DFT results

Formula; Symmetry; System; Method; Result; lab value
antifluorite dipotassium telluride; -; -; HSE06 hybrid DFT; lattice parameter along the a axis 8.194 Å; a = 8.168 Å (antifluorite)
C-type scandium sesquioxide; -; -; revPBE+D3; "elastic modulus C33 268 GPa; elastic modulus C44 85.6 GPa; elastic modulus C66 85.6 GPa"; -
β-Ti₃Au; Pm3̄n, no. 223; -; HSE06 hybrid DFT; lattice parameter along the a axis 5.086 Å; a = 5.097 Å (A15)
helvite (Be₃Mn₄Si₃O₁₂S); -; -; HSEsol; calculated VBM–CBM gap 4.62 eV; -
orthorhombic silicon(IV) selenide; -; on the r2SCAN+rVV10 structure; r2SCANh; calculated VBM–CBM gap 2.64 eV; SiSe2 (phase not stated): band gap 2.4 eV
In2BP3O12; P63/m; on the r2SCAN structure; HSE06 hybrid DFT; calculated min. direct gap 6.06 eV; -
CsGdHgSe3; Cmcm; on the r2SCAN+rVV10 structure; HISS; calculated min. direct gap 2.70 eV; band gap 2.53 eV (orthorhombic, single crystal, (001) face)
kesterite Cu2ZnGeS4; I-4; on the r2SCAN structure; r2SCAN0; calculated min. direct gap 2.81 eV; band gap 2.25 eV (single crystal, spectroscopic ellipsometry at room temperature)
MoB-type tungsten monoboride; -; -; optB88-vdW; mean atomic volume 10.5 Å³/atom; volume 10.27 Å³/atom (diffraction)
Rb2TeI6; Fm-3m; -; HSEsol; calculated min. direct gap 2.13 eV; -
LaB₄ (lanthanum tetraboride); P4/mbm, no. 127; -; r2SCAN meta-GGA; mean atomic volume 11.3 Å³/atom; volume 11.21 Å³/atom (diffraction)
CeTe₃ (cerium tritelluride); Cmcm, no. 63; -; DFT-LDA; heat of formation -0.95 eV/atom; -